crystal & symmetry & case & method & result & measured \\
\hline
zinc monoxide (ZnO) & F-43m, #216 & under an applied pressure of 5 GPa & PBEsol on HSE06 bands + spin-orbit coupling & electron mobility at 300 K (mean over directions) 267.1 cm²/(V s) & ZnO (phase not stated): electron mobility = 205 cm²/(V s) (single crystal, 1e+17 carriers per cm³, 298 K, n-type, undoped, as-grown from gas phase) \\
Zn2SSe & P-4m2 & - & PBEsol on HSE06 bands + spin-orbit coupling & electron mobility at 300 K (mean over directions) 550.3 cm²/(V s); electron mobility at 300 K (in the basal plane) 551.1 cm²/(V s); electron mobility at 300 K (along c) 548.7 cm²/(V s); electron mobility at 300 K (in the strained plane, on average) 551.1 cm²/(V s); electron mobility at 300 K (normal to the strained plane) 548.7 cm²/(V s); hole mobility at 300 K (mean over directions) 71.06 cm²/(V s) & - \\
rutile tin(IV) oxide & - & under an applied pressure of 4 GPa & PBEsol on HSE06 bands + spin-orbit coupling & electron mobility at 300 K (mean over directions) 315.1 cm²/(V s); electron mobility at 300 K (in the basal plane) 267.7 cm²/(V s); electron mobility at 300 K (along c) 410.0 cm²/(V s) & SnO2 (P42/mnm): electron mobility = 250 cm²/(V s) (n-type); SnO2 (P42/mnm) at ambient pressure: electron mobility = 240 cm²/(V s) (single crystal, 295 K, Hall mobility, Hall effect), electron mobility = 250 cm²/(V s) (bulk, approximate value) \\
wurtzite beryllium monoxide & - & biaxially strained by -0.5% in the (0001) plane & PBEsol on HSE06 bands + spin-orbit coupling & electron mobility at 300 K (mean over directions) 456.1 cm²/(V s); electron mobility at 300 K (in the strained plane, on average) 454.5 cm²/(V s); electron mobility at 300 K (normal to the strained plane) 459.4 cm²/(V s) & - \\